DFT results

Crystal  Space group  Case  Theory  Remark  Theoretical Eg (direct) [eV]  measured
MoSeTe  P3̄m1  sheet, thickness of 2 layers  PBE+D3(BJ)  -  1.372  -
CaTi₂O₅  Pmmn  (010) face, t_film = 11.8 Å  DFT (PBE)  -  3.264  -
chalcopyrite CuInTe₂  -  (110) face, t_film = 6.5 Å  DFT (PBE)  -  0.692  bulk CuInTe2 (I-42d): band gap 1.0 eV
Ruddlesden-Popper Ba₂SnO₄  -  (001) face, t_film = 6.6 Å  HSE06@PBE  -  3.945  -
YLuO₃  P3m1  -  HSE06@PBE  -  6.274  -
ordered InTe₀.₅Se₀.₅  Cm  sheet, thickness of 2 layers  r²SCAN+rVV10  -  1.351  -
HgCdSTe  P3m1  (11-20) surface, 4.4 Å film  hybrid DFT (HSE06)  -  2.658  -
BN  Fmm2  -  HSE03  -  5.643  BN (hexagonal layered, P63/mmc): smallest direct gap 6.36 eV (film, 300 K, photocurrent excitation spectroscopy)
Hf₂TiS₃Se₃  Cm  -  hybrid DFT (HSE06)  -  1.064  -
matlockite-type YOCl  -  -  PBE0@PBE  -  7.458  -
AlP  -  (110) film, thickness ≈ 12 Å  DFT (PBEsol)  -  1.599  -
ordered Mg₀.₂₅Zn₀.₇₅S  Pmn2₁  -  PBE+D3(BJ)  -  2.758  Mg0.25Zn0.75S (alloy, P63mc): band gap 3.95 eV (film, 300 K, optical transmission)
Ta₂O₅  Pmmn  (010) face, t_film = 19.7 Å  PBE0@PBE  -  4.499  bulk Ta2O5 (Amm2): band gap 4.0 eV (powder, diffuse reflectance)
B2 CsI  -  (110) face, t_film = 9.6 Å  DFT (r2SCAN)  -  4.091  bulk CsI (CsCl type, Pm-3m): band gap 6.1 eV (mostly low-temperature values)
Si  -  (001) face, d_slab = 12.3 Å, hydrogen termination  hybrid DFT (HSE06)  -  1.793  bulk Si (crystalline silicon, Fd-3m): smallest direct gap 3.35 eV (E0' transition)
As₂Se₃  P2₁/c  sheet, thickness of 2 layers  hybrid DFT (HSE06)  -  2.041  bulk As2Se3 (phase not stated): smallest direct gap 2.2 eV (single crystal, optical absorption and photoconduction)
Cd2HgTe3  I-4m2  (100) surface, 9.4 Å film  HSE06@PBE  -  1.645  -
wurtzite ZnSe  P63mc  (10-10) surface, 6.9 Å film  HSE06@PBE  -  2.869  bulk ZnSe (wurtzite, P63mc): band gap 2.8 eV
YNbO₄  P2/c  (001) face, t_film = 10.5 Å  PBE0@PBE  -  6.340  bulk YNbO4 (C2/c): band gap 4.1 eV
HfSn2SSe5  Cm  sheet, 2 layers  HSE06@PBE  -  1.466  -
α-cristobalite SiO2  P41212  (001) surface, 7.0 Å film  HSE06@PBE  -  5.500  bulk SiO2 (P42/mnm): optical gap 8.75 eV (single crystal, 290 K, optical absorption threshold)
ordered Hf₀.₅Ti₀.₅O₂  Pc  (010) face, t_film = 15.8 Å  LAK  doubtful: the cells may differ in a second way, such as a distortion that only some of them made, so their differences needn't come from the stated change  3.862  -
ordered Ga₀.₈Al₀.₂P  -  (100) film, thickness ≈ 9 Å, indexed as {310} in the underlying cubic cell, In substituted for the outermost Ga  GLLB-SC  -  2.466  -
ordered W₀.₅Mo₀.₅Se₁.₅Te₀.₅  Pmn2₁  sheet, layer number N = 1  HSEsol  -  1.841  -